| compound | space group | system | method | computed band gap [eV] | experiment |
|---|---|---|---|---|---|
| Sc3InAlN5 | Cm | - | r²SCAN | 1.31 | - |
| Ga4ScAlN6 | Cm | uniaxially strained by -3.6% along [001] | PBEsol0 | 4.38 | - |
| Ti2CGe MAX phase | - | uniaxially strained by +1% along [0001] | LAK | 0.00 | unstrained Ti2CGe (P63/mmc): band gap = 0 eV (a metal, no gap) |
| Ge5SiN8 | I-4 | -1% biaxial strain in the (001) plane | r²SCAN | 2.91 | - |
| cubic Ba2BiTaO6 | Fm-3m | uniaxially strained by -0.75% along [001] | GGA-PBEsol | 2.62 | Ba2BiTaO6 (R-3): band gap = 3.2 eV (film, 40 nm, optical absorption) |
| LuF3 | P-3m1 | - | PBE+D3 | 6.86 | - |
| PbSnSbCl | R3m | - | GGA-PBEsol | 0.00 | - |
| AuInTe2 | P-6m2 | at 1 GPa | PBE+D4 | 0.00 | - |